Simulation summary

compound; symmetry; case; functional; remark; ionization potential (IP) [eV]; expt.
CuTa2O6; Imm2; (100) surface, 11.3 Å film; PBEsol; -; 6.66; -
monoclinic FeSbSe; P21/c; (010) slab, 6.0 Å film; r2SCAN; -; 4.91; -
trigonal Al4N3P; P3m1; (11-20) slab, 4.9 Å film; PBEsol; -; 5.12; -
orthorhombic InCu3O2; Cmce; (110) slab, 6.9 Å film; HSE06; -; 4.96; -
hexagonal ZrSe2; P63mc; two-dimensional (2D) nanosheet, 4 layers; TASK; doubtful; 6.07; ZrSe2 (P-3m1): ionisation energy 6.12 eV (single crystal, (001) face, photoemission)
monoclinic YInSe3; P21/m; (100) slab, 13.9 Å film; HSE06; -; 6.18; -
orthorhombic ZnSe; Pmmn; (010) slab, 6.1 Å film; WC; -; 5.77; ZnSe (F-43m): ionisation energy 6.82 eV (vacuum-cleaved surface)
rhombohedral ScBiTe3; R3m; two-dimensional (2D) nanosheet, 2 layers; rev-vdW-DF2; doubtful; 6.00; -
Al2S3; -; two-dimensional (2D) nanosheet; HSE06; -; 7.60; -
W2SnS5Te; Cm; sheet, 2 layers; r2SCAN; doubtful; 5.94; -
rhombohedral La2CoAlO6; R-3; (11-20) slab, 8.0 Å film; EV93; -; 4.53; -
CaAl2Si2-type BaMg2As2; P-3m1; (11-20) surface, 13.4 Å film; BLYP; -; 3.80; -